MnNiP (space group Pnma), (010) facet, 6.9 Å slab; LDA; net magnetization: 0.96 μ_B/atom
LaNiSi2 (space group Cmcm), (001) surface, 8.2 Å film; PBEsol; DOS within ~0.2 eV of E_F: 0.631 states/eV per atom
Ca2AsBr (space group P3m1); PBE (remark: doubtful); hole conductivity effective mass (directional harmonic mean): 1.034 m_0
InGaAl2PN3 (space group Pm); PBEsol (remark: doubtful: it includes the strain energy of another functional's geometry); energy relative to the composition-weighted average of InGaAl2N4 and InGaAl2P4 in their Pm forms: 248.7 meV per atom
MgGeN2 (space group P3m1); PBE (remark: doubtful: it includes the strain energy of another functional's geometry); E_f: -0.35 eV per atom
TaNbW2Se6S2 (space group Pm); GFN1-xTB (tight binding); calculated bandgap: 0.00 eV
TaSnSe4 (space group P-3m1), Sn_i⁰, 24-atom simulation cell; PBE+D3(BJ); DOS within ~0.4 eV of E_F: 0.330 states/eV per atom
GaAl2As3, slab model of the (100) surface, roughly 8 Å in thickness, a {110} face of the cubic parent, outermost arsenic substituted with antimony; HSE06@PBE; electron affinity: 3.77 eV
Mg6SnAs (space group Amm2), Ag_Mg (next to 10 Mg and 2 Sn), doped with 16.7% silver; vdW-DF-cx; DOS within ~0.4 eV of E_F: 0.324 states/eV per atom
NiAs-type aluminum arsenide, V_Al⁰, 72-atom supercell, As-rich conditions; PBEsol; formation energy: 1.18 eV
HfSTe (space group P3m1); LDA; mean atomic volume: 24.3 A^3/atom
HfTiGe2O8 (space group P-1); MACE-MPA-0+D3(BJ) (machine-learned potential); energy relative to the composition-weighted average of TiGeO4 and HfGeO4 in their P21/c forms: 3.569 meV per atom
In2AlN3 (space group P3m1), V_Al⁰, 24-atom simulation cell; r2SCAN; average displacement of first-nearest-neighbor atoms away from the defect site: 0.366 angstrom; largest displacement magnitude among host-lattice atoms: 0.387 angstrom
WZrS3Te, isolated sheet; r2SCAN (remark: doubtful); workfunction: 5.41 eV
Hf5CN4 (space group R-3m), V_N⁰ (site 2 of 2), 30-atom simulation cell; PBE; DOS within ~0.4 eV of E_F: 0.286 states/eV per atom
Ti2Ag (space group I4/mmm), (001) surface, 5.9 Å film; LDA; workfunction: 4.35 eV
calcium fluoride (CaF2) (space group Fm-3m), O_F, 1 out of 16; PBE0; total spin magnetic moment of the cell: 1 μ_B; highest spin magnetic moment among all atomic sites: 0.754 μ_B
Hf2TiCN2 (space group P3m1), B substituting for C, 1 in 4; r2SCAN; lattice constant a: 3.186 angstrom; c lattice constant: 7.718 angstrom; average distance from the impurity site to the 6 nearest atoms: 2.232 angstrom; ΔV/V (per-atom volumes): 0.985 %
HfRuB (space group P-62m); LDA; E_f: -0.82 eV per atom
CdCl2-type CoCl2 (space group R-3m); r2SCAN+rVV10; calculated bandgap: 1.51 eV; vs experimental value: optical gap 3.35 eV (single crystal, charge-transfer absorption edge)
PtPd3Ni2Si3 (space group Amm2), (010) surface, 5.3 Å film; SevenNet-l3i5 (machine-learned potential); surface energy: 1.60 J/m^2
InSn, slab model of the (010) surface, thickness ≈ 10 Å, indexed as {110} in the underlying cubic cell; PBEsol; lattice constant a: 5.761 angstrom; b: 5.786 angstrom; average nearest-neighbor distance: 3.136 angstrom; z_max − z_min of the atomic positions: 7.844 angstrom
2H-MoS2 (space group P63/mmc), Sb substituting for Mo, 12.5% Sb; PBE (remark: doubtful); total spin magnetic moment of the cell: 0.109 μ_B; highest spin magnetic moment among all atomic sites: 0.020 μ_B
L12 NbRu3 (space group Pm-3m); PBE; calculated bandgap: 0.00 eV; vs experimental value: NbRu3 (phase not stated): band gap 0 eV (a metal, no gap)